Calculated properties

Compound; Space group; Case; Theory; Remark; Volume [Å³ per atom]; expt.
TiTaGe2Si2; F222; -1.5% uniaxial strain along [100]; PET-OMat-S (machine-learned potential); -; 15.3; -
LuMn6Ge6; P6/mmm; -; PBE; -; 14.4; volume 14.75 Å³/atom (diffraction)
Mo3S8Ti; P-6m2; -; GFN1-xTB (tight binding); doubtful: it relaxed to a cell whose proportions differ from the given one's by over 8%; 17.8; -
Au3CuNi2Sn2; Amm2; -1.2% uniaxial strain along [100]; PET-OMat-S (machine-learned potential); -; 17.2; -
Co3Pd5Ni2; P3m1; at 7.5 GPa; PBE; -; 12.9; -
ScZn4; I4/mmm; -; PBEsol; -; 15.6; -
NbVO4; Cmmm; -; PET-OMat-S (machine-learned potential); -; 11.6; -
O4TaV; Cmmm; -; revPBE; -; 11.4; -
SnMgGe2N4; Cm; -1.2% biaxial strain in the (001) plane; PET-MAD-S 1.6+D3(BJ) (machine-learned potential); -; 13.0; -
Al5CuMo2; P4/mmm; -; PET-MAD-S 1.6 (machine-learned potential); -; 14.5; -
B2DyLaNi8; P6/mmm; -; PBE; -; 12.7; -
NbO5Sc2; Cmc2_1; -; PBEsol; -; 12.9; -